Within PET-MAD-S 1.6 (machine-learned potential), carborundum (11$\bar{2}$0) [No. 156] (4.6 Å slab) is found to have a γ$_{surf}$ of 2.81 J/m^2. Measurements on SiC (phase not stated) find a mean surface energy of 2.8 J/m² (ceramic).
Within PBEsol, a (001) film of Sc2InN3 (about 10 Å thick ({110} on the underlying cubic axes), with Al for the outermost Sc) is found to have a conduction band minimum below the vacuum level of 4.82 eV.
YInTeSe [No. 160] was studied in PBEsol (remark: doubtful: the gap is so narrow that the bands may be crossed or inverted), where its calculated E$_g$^dir equals 0.984 eV.
MgZnHF$_3$ [No. 63] was studied in PET-MAD-S 1.6 (machine-learned potential), where its ΔH$_f$ equals -2.41 eV/atom.
Within vdW-DF-cx, a neutral P vacancy (next to 2 Al and 2 Ga) in In2GaAl2P5 [Cm] (30-atom cell) is found to have a calculated widest gap in the density of states around E$_F$ of 0.553 eV and a calculated energy gap between occupied and unoccupied states of 0.000 eV.
Within rigid-ion Morse (force field), ordered Sn$_{0.5}$Ge$_{0.5}$O$_2$ (001) [No. 14] (10.3 Å slab) is found to have a γ$_{surf}$ of 1.95 J/m^2.
Within HSE06+D3(BJ), SnGeSiN$_4$ (010) [No. 11] (7.8 Å slab) is found to have an ionisation energy of 6.29 eV.
Within r2SCAN, Sb substituting for Pb in A15 Nb3Pb [Pm-3n] (1 in 8) is found to have an energy of substitution of -1.54 eV.
CoRu (001) [No. 63] (9.8 Å slab) was studied in PBEsol, where its γ$_{surf}$ equals 3.09 J/m^2.
Sc$_5$AlN$_6$ (100) [No. 12] (20.1 Å slab) was studied in PW91 (remark: doubtful: it includes the strain energy of another functional's geometry), where its γ$_{surf}$ equals 1.06 J/m^2.
Within r2SCAN+rVV10, a 2D sheet of epsilon-indium(II) selenide [No. 187] (2L) is found to have a conduction band minimum below the vacuum level of 4.47 eV. As measured, InSe (layered, R3m) has an electron affinity of 4.45 eV (few layers).
The (110) surface of half-Heusler ScAuSn [F-43m] (9.2 Å film) was studied in HSE06, where its ionisation energy equals 4.04 eV.